| Compound | Symmetry | System | Method | Remark | Result | lab value |
|---|---|---|---|---|---|---|
| NaZnSb | - | (100)-oriented film, ca. 9 Å thick, outermost zinc exchanged for tin | PBE | - | electron affinity (EA) 3.42 eV | - |
| rock-salt NaF | Fm-3m | (001) surface, 9.4 Å film | PBE | - | calculated bandgap energy 5.63 eV | bulk NaF (Fm-3m): band gap 11.5 eV |
| Ti$_3$GeO$_8$ | Cm, monoclinic | neutral O-site vacancy (V$_\text{O}$) (site 6 of 8), 36-atom supercell, elemental reference states | r2SCAN | - | formation energy E$_f$ 5.45 eV | - |
| In5GaAs2N4 | Cm | - | PBE | - | volume 18.9 Å3/atom | - |
| Ba$_2$SrTi$_3$O$_9$ | Pmm2, orthorhombic | neutral Ba-site vacancy (V$_\text{Ba}$), 30-atom host supercell | PBE | doubtful | cell spin magnetic moment 0.496 μB; maximum spin magnetic moment on a single atom 0.090 μB | - |
| KS | P$\bar{6}$2m, hexagonal | neutral S-site vacancy (V$_\text{S}$) (site 1 of 2), 36-atom host supercell, S-rich regime | PBE | - | formation energy E$_f$ 0.90 eV | - |
| C15 KBi$_2$ | - | neutral interstitial O (O$_\text{i}$), 24-atom host supercell | PBE | doubtful: the k-mesh, or the interpolation on it, may be too coarse | near-Fermi-level density of states (DOS, window half-width ≈ 0.4 eV) 0.332 states/eV per atom | - |
| WMoSe$_2$Te$_2$ | Cm, monoclinic | two-dimensional structure, 2-layer stack | rev-vdW-DF2 | - | electron affinity (EA) 4.07 eV | - |
| In$_4$AsP$_2$N | P$\bar{4}$2m, tetragonal | - | LDA | - | volume 22.8 Å3/atom | - |
| TiSi$_3$C$_4$ | P$\bar{4}$m2, tetragonal | Sc-for-Ti substitution (Sc$_\text{Ti}$), 1 in every 4 substituted | PET-OMat-S (machine-learned potential) | - | substitution energy 1.04 eV | - |
| SiP | C2/m, monoclinic | two-dimensional structure, 2-layer stack | HSE06@PBE | - | calculated minimum direct band gap 2.049 eV | bulk SiP (Cmc21): band gap 1.71 eV |
| ZrCoNiSi$_2$ | I$\bar{4}$m2, tetragonal | (100) surface, film thickness 3.7 Å | PBEsol | - | mean nearest-neighbour distance 2.244 Å; vertical distance between the film's topmost and bottommost nuclei 2.916 Å; shortest interatomic distance 2.189 Å | - |
| Ag$_2$Al$_5$ | R$\bar{3}$m, rhombohedral | (11$\bar{2}$0) surface, film thickness 5.7 Å | PBEsol | doubtful: the cells may differ in a second way, such as a distortion that only some of them made, so their differences needn't come from the stated change | mean nearest-neighbour distance 2.640 Å; vertical distance between the film's topmost and bottommost nuclei 4.150 Å; shortest interatomic distance 2.615 Å | - |
| L12 TaCo$_3$ | - | (111) surface, film thickness 4.1 Å | PBE | - | work function φ 4.53 eV | - |
| Al$_3$GaAs$_4$ | P$\bar{4}$3m, cubic | - | LDA | - | volume 22.3 Å3/atom | - |
| Ta$_2$CSe | P$\bar{6}$m2, hexagonal | - | PBE | - | bulk modulus K 218 GPa | - |
| Ge$_2$Sb$_2$Te$_5$ | Cm, monoclinic | (010) surface, film thickness 6.0 Å | optB88-vdW | - | ionization potential 4.42 eV | - |
| MoSeTe | P6$_3$mc, hexagonal | - | PBE+D3(BJ) | - | C$_{13}$ 15.72 GPa; C$_{33}$ 72.10 GPa; C$_{44}$ 26.91 GPa; Poisson's ratio (Hill) 0.193 | - |
| CrTaO$_4$ | Cmmm, orthorhombic | (010) surface, film thickness 9.8 Å | PBEsol | - | work function φ 5.33 eV | - |
| Li4InVO6 | Cm | - | HSEsol | - | calculated bandgap energy 4.01 eV | - |
| SnGeSe$_2$S$_2$ | P2/m, monoclinic | - | r2SCAN+D3(BJ) | doubtful | harmonic mean of the directional hole effective masses 0.858 m₀ | - |
| Zr2CN | R-3m | - | rVV10 | doubtful: it includes the strain energy of another functional's geometry | E$_{form}$ -1.40 eV atom⁻¹ | - |
| ZrTiSi$_2$ | Pmn2$_1$, orthorhombic | - | PBE | doubtful: it includes the strain energy of another functional's geometry | E$_{form}$ -0.84 eV atom⁻¹ | - |
| Ca$_2$Pd$_2$Ge | Fdd2, orthorhombic | - | PBE | - | near-Fermi-level density of states (DOS, window half-width ≈ 0.2 eV) 0.322 states/eV per atom | - |
| Ga$_2$TeSe | - | two-dimensional structure | PBE | - | ionization potential 5.31 eV | - |
| Zn$_2$SSe | R3m, rhombohedral | (11$\bar{2}$0) surface, film thickness 3.9 Å | TPSS | - | ionization potential 5.94 eV | - |
| Cu$_2$InAlO$_4$ | P$\bar{3}$m1, trigonal | (10$\bar{1}$0) surface, film thickness 13.3 Å | MACE-MPA-0 (machine-learned potential) | - | surface formation energy 0.37 J m⁻² | - |
| FeSi-type CoSi | - | Ge-for-Si substitution (Ge$_\text{Si}$), 1 in every 16 substituted | LDA | doubtful: it includes the strain energy of another functional's geometry | substitution energy 0.99 eV | - |
| Ag | - | (10$\bar{1}$0)-oriented film, ca. 7 Å thick, outermost silver exchanged for aluminum | PBEsol | - | calculated bandgap energy 0.00 eV | - |
| SnSi$_3$ | P$\bar{3}$m1, trigonal | (10$\bar{1}$0) surface, film thickness: 7.0 Å, termination: H | PBE | - | ionization potential 4.40 eV | - |
| FeSi-type RuSi | P2$_1$3, cubic | (001) surface, film thickness 7.0 Å | PBEsol | - | mean nearest-neighbour distance 2.413 Å; vertical distance between the film's topmost and bottommost nuclei 5.423 Å; shortest interatomic distance 2.404 Å | - |
| AgInBr$_4$ | P2$_1$/c, monoclinic | - | PBEsol | - | harmonic mean of the directional hole effective masses 0.960 m₀ | - |